crystal; space group; case; expt.; method; remark; result
SnGeBi₂Sb₂S₈; R3m; -; -; PBE; doubtful: it includes the strain energy of another functional's geometry; ΔE_mix vs. R3m SnBiSbS₄ and R3m GeBiSbS₄ 1.579 meV atom⁻¹
CdZnTe2; P3m1; (11-20) surface, 13.3 Å film; -; r2SCAN; -; theoretical direct gap Eg,dir 1.936 eV
rutile-type silicon dioxide(100) slab; -; film thickness 16.9 Å; SiO2 (amorphous): electron affinity = 0.9 eV (298 K); revPBE+D3(BJ); -; EA 3.71 eV
SnSSe; -; v_Sn⁰ center (next to 4 S and 2 Se) in a sheet, 27-site supercell; -; HSE06; doubtful; EA 4.60 eV
TiAl (titanium monoaluminide); P6̄m2; -; TiAl (P4/mmm): density = 3.9 g/cm³; PBEsol; -; "cell parameter a 2.846 Å; cell length c 4.617 Å; calculated density 3.838 g cm⁻³; mean nearest-neighbour distance 2.833 Å; minimum interatomic distance 2.833 Å"
TiGeSi(010) slab; Fdd2; film thickness 6.5 Å; -; PBEsol; -; work function 4.01 eV
thortveitite (scandium pyrosilicate); C2/m; -; -; PBEsol; -; average distance d_avg from Si to the 4 nearest atoms 1.636 Å
zinc-blende gallium(III) phosphide; -; -; volume = 20.24 Å³/atom (diffraction); PBE; -; cell volume per atom 20.9 Å3/atom
MoSnSi; P3212; Bi substituting for Sn, 1 in 9; -; RPBE; doubtful: it includes the strain energy of another functional's geometry; ΔE_sub 1.70 eV
SrGa2H2; P-3m1; (11-20) surface, 4.4 Å film; -; MS2; -; VBM depth below vacuum 3.50 eV
TaCrAlC; P3̄m1; -; -; PBEsol; doubtful: the average over energy may be far from the value at the Fermi level itself, and can even change the other way; density of states within about 0.4 eV of the Fermi energy 0.598 states/eV per atom
ordered MgS₀.₂₅Se₀.₇₅; Pm; Sb_S center, substitution level 1/4; -; PBEsol; -; "theoretical max. energy gap near EF 1.452 eV; theoretical E_LUMO − E_HOMO 0.379 eV"
SnPtS₄; C2/m; sheet, layer count 1; -; HSE06; -; EA 4.61 eV
WSnTe₂Se₂; P1̄; -; -; r2SCAN; -; cell volume per atom 29.4 Å3/atom
Mn3FeRu2As3; Amm2; -; -; PBE; -; "density of states within about 0.4 eV of the Fermi energy 0.565 states/eV per atom; spin polarisation near the Fermi level -32.64 %; max. atomic spin moment ms 3.338 μB"
TiNiSi₂; Pmn2₁; -; -; PBE; -; heat of formation -0.55 eV per atom